hexagonal Cs₄RbKSb₂ (P-62m), on the lattice of Cs4RbKBi2 by r²SCAN → theoretical Eg (direct) 0.600 eV
cubic NiAlPb (F-43m) by HSE → D(E) averaged from about 0.2 eV below to about 0.2 eV above EF 0.271 states/eV per atom, average Fermi velocity 12.07 10⁵ m/s
monoclinic CoNiHf₃Si₄ (Cm) by HSE → theoretical VBM–CBM gap 0.0 eV
alpha-ThSi2-type lanthanum disilicide by HSE → mean atomic volume 22 Å³/atom
monoclinic Zn₂Sn₂SiO₈ (C2/m) by r²SCAN → mean atomic volume 12 Å³/atom
monoclinic MnRuBr₆ (C2/m), -2.4% biaxial strain in the (010) plane, other dimensions held by HSE → total magnetic moment per atom 0.9 μB per atom
LiTaO3 (Pnma), at 12 GPa by HSE → lattice parameter a 5.066 Å, cell parameter along the b axis 7.258 Å, c 4.653 Å, ρ_calc 9.158 g cm⁻³, avg. NN distance rNN 1.858 Å, minimum first-shell coordination distance d_min of O 1.827 Å [experimental value: LiTaO3 (R3c) at ambient pressure: density = 7450 kg/m³ (single crystal, trigonal 3m)]
C8H8OS2 (P-1), +0.5% biaxial strain in the (001) plane by MACE-MPA-0+D3(BJ) (machine-learned potential) (remark: doubtful: it relaxed to a cell whose proportions differ from the given one's by over 8%) → mean atomic volume 11 Å³/atom [experimental value: unstrained C8H8OS2 (P-1): volume = 10.56 Å³/atom (123 K, diffraction)]
tetragonal ZrPt₂In (P4/mmm) by GGA-PBEsol → theoretical VBM–CBM gap 0.0 eV
NaAgGa2Te4 (I-42m) by r²SCAN → mean atomic volume 32 Å³/atom
hexagonal Sr₂PtCu (P6₃/mmc), +1.5% biaxial strain in the (0001) plane by HSE → D(E) averaged from about 0.2 eV below to about 0.2 eV above EF 0.630 states/eV per atom, strain energy Es 3.303 meV per atom, ⟨σ∥⟩ (tension positive) 1.195 GPa
SO2 (Aea2) by HSE06+D3 → lattice parameter a 6.099 Å, cell parameter along the b axis 5.955 Å, c 6.274 Å, ρ_calc 1.867 g cm⁻³, avg. NN distance rNN 1.423 Å, minimum first-shell coordination distance d_min of S 1.423 Å [experimental value: a = 6.07, b = 5.94, c = 6.14 Å (143 K, diffraction, on the paper's own axes); SO2 (phase not stated): density = 1.928 g/cm³ (82 K)]
Mg4ZnS5 (R3m), -0.75% uniaxial strain along [11-20] by HSE → theoretical Eg (direct) 3.886 eV, strain energy Es 0.262 meV per atom, uniaxial stress (+ tensile, − compressive) -0.497 GPa
orthorhombic CdPb₃Zn₂O₆ (Cmm2), on the lattice of CdSn3Zn2O6 by evGW@r²SCAN → theoretical Eg (direct) 2.009 eV
tetragonal RbCuWO₄ (I-4), +1.5% biaxial strain in the (001) plane by CHGNet 0.3.0 (machine-learned potential) → mean atomic volume 21 Å³/atom
Mg2SeTe (Cm), Cm order by r²SCAN → mean atomic volume 30 Å³/atom